With DFT-PBEsol, we obtain for the neutral point defect V_Th (next to 4 Ge and 3 Si) in Th2SiGe [Pmc21] (32-atom supercell, referenced to the pure elements) a formation enthalpy of 3.48 eV.
With DFT-PBE, we obtain for TiGe3O8 [Imm2] a calculated energy band gap of 1.87 eV.
With DFT (LDA), we obtain for the point defect Bi_Te (next to 3 Sc) in ScSbSeTe2 [R3m] (sublattice concentration 1/14) (remark: doubtful) a density of states N(E) averaged over approximately EF ± 0.4 eV of 0.153 states/eV per atom.
With DFT-r2SCAN, we obtain for PtCo [P2/m] a density of states N(E) averaged over approximately EF ± 0.2 eV of 0.818 states/eV per atom, a spin polarization near the Fermi level of -64.57 % and a largest local magnetic moment (spin contribution) of 2.064 Bohr magnetons. Experiment gives PtCo (P4/mmm) an ordered moment of 1.7 μB (powder, for Co, neutron diffraction).
Calculations on the (11-20) face of CuPt-type Ga2AsSb (d_slab = 6.3 Å) with DFT-PBEsol (remark: doubtful) yield a density of states N(E) averaged over approximately EF ± 0.2 eV of 0.079 states/eV per atom.
Calculations on GaInSe2 [R3m] with DFT-PBEsol (remark: doubtful: the gap is so narrow that the bands may be inverted) yield a me* of 0.06 m₀.
With DFT (LDA), we obtain for the neutral point defect V_Sc in B1 ScN (Sc-rich case, periodic cell with 32 atoms) (remark: doubtful: it includes the strain energy of another functional's geometry) a formation enthalpy of 10.09 eV.
With DFT-PBEsol, we obtain for Sb substituting for Sn (next to 3 Si and 1 Sn) in SiSn [P3m1] (1 in 12) a substitution energy E_sub of 0.66 eV.
With MACE-MPA-0 (machine-learned potential), we obtain for a neutral Ti-on-Nb antisite in TiNbO4 [P-421m] (24-atom cell, from the pure elements) a formation enthalpy of -1.85 eV.
With HSE06+D3(BJ), we obtain for NbTaLi2O6 [R3] (remark: doubtful: it includes the strain energy of another functional's geometry) a formation energy referenced to the R3c phases of LiTaO3 and LiNbO3 of 2.073 meV/atom.
Calculations on a sheet of SnO2 [P63mc] (1 layer) with rev-vdW-DF2 yield an ionization energy of 8.58 eV. Measurements on SnO2 (P42/mnm) find an ionisation energy of 7.9 eV.
With DFT-r2SCAN, we obtain for Pt substituting for Ni in CoNiSi4 [P4/mmm] (1 in 4) a density of states N(E) averaged over approximately EF ± 0.4 eV of 0.182 states/eV per atom.
Calculations on the (11-20) surface of CaGa2GeTe [P63mc] (8.5 Å film) with DFT-PBE yield an ionization energy of 4.00 eV.
With MEAM (force field), we obtain for the (110) face of Ni (d_slab = 7.3 Å) a surface formation energy of 2.03 J/m². Experiment gives Ni (Fm-3m) a mean surface energy of 2.28 J/m² (crystal-vapor).
With MACE-MPA-0 (machine-learned potential), we obtain for PdSe [P63/mmc] a ΔHf of -0.26 eV per atom.
With SCAN, we obtain for the (001) face of PtBaGe [P213] (d_slab = 13.7 Å) a vacuum work function of 3.00 eV.
Calculations on stishovite (SiO2) [P42/mnm] with PBE+D3(BJ) yield a volume of 7.9 Å^3/atom. In experiments on SiO2 (P42/mnm), the volume is 7.76 Å³/atom (diffraction).
Calculations on elpasolite BiAgCs2Br6 with DFT-PBE (remark: doubtful: it includes the strain energy of another functional's geometry) yield a ΔHf of -1.22 eV per atom.
With DFT-r2SCAN, we obtain for the (110) face of CaF2-type Al2Pt (d_slab = 8.3 Å) a calculated energy band gap of 0.00 eV. Measurements on bulk Al2Pt (Fm-3m) find a band gap of 0 eV (a metal, no gap).
Calculations on CoNiAl2O6 [R3] with DFT-PBEsol yield a calculated density of 5.146 g cm⁻³, a mean NN distance of 1.869 Å, a unit-cell edge length a of 4.814 Å, a c of 12.91 Å, an average distance from Co to its 6 nearest neighbors of 1.900 Å and an average distance from Ni to its 6 nearest neighbors of 1.955 Å.
Calculations on AlGaTe2 [P3m1] with DFT (LDA) yield a calculated energy band gap of 0.31 eV.
Calculations on the (110) face of PtRbCsCl6 [F-43m] (d_slab = 11.0 Å) with DFT-PBEsol yield a calculated direct band gap of 1.811 eV.
With DFT-PBEsol, we obtain for VN [P63mc] a density of states N(E) averaged over approximately EF ± 0.2 eV of 0.459 states/eV per atom and a mean Fermi speed of 2.270 10⁵ m/s.
With PET-MAD-S 1.6 (machine-learned potential), we obtain for the (110) face of HfTiCN [P4/mmm] (d_slab = 8.9 Å) a surface formation energy of 1.67 J/m².